orthorhombic InPbBi (space group Pnma, #62) / HSE06 (remark: doubtful: it includes the strain energy of another functional's geometry) / ΔH_f 0.04 eV/atom
V2Cu3Pd3 (space group Fmmm) / r2SCAN+rVV10 / volume 13.5 A^3/atom
Ti3V3C4 (space group P3m1) / PET-OMat-S (machine-learned potential) (remark: without LO-TO splitting) / highest optical phonon frequency at Γ 672 1/cm
tetragonal Zn2ScPd3 (space group P4/mmm, #123) / PET-OMat-S (machine-learned potential) / volume 15.7 A^3/atom
tetragonal In2BiS (space group P4/mmm, #123) / PET-OMat-S (machine-learned potential) / elastic tensor component C44 13.11 GPa / Poisson's ratio (Hill) 0.320 / speed of sound (longitudinal, polycrystalline) 3.297 km/s / transverse acoustic velocity v_T in polycrystalline form 1.696 km/s / elastic-constant Debye temperature T_D 186.9 K
rhombohedral Cu3TaS3Te (space group R3m, #160) / SCAN (remark: doubtful: it includes the strain energy of another functional's geometry) / ΔH_f -0.62 eV/atom
tetragonal EuHCl (space group P4/nmm, #129), uniaxial [110] strain of +1% / PBEsol / unit cell dimension a 3.932 angstrom / cell length c 6.763 angstrom / volumetric mass density 5.985 g/cm^3 / mean nearest-neighbor separation 2.576 angstrom / minimum first-shell distance around Eu 2.393 angstrom / longest Eu–X distance (X = first-shell neighbor) 2.393 angstrom [measured: unstrained EuHCl (P4/nmm): a = 4.07 Å (powder, Guinier X-ray diffraction)]
Y3CoC4 (space group C2/m) / r2SCAN / mean first-shell distance ⟨R⟩ for the Y site 2.799 angstrom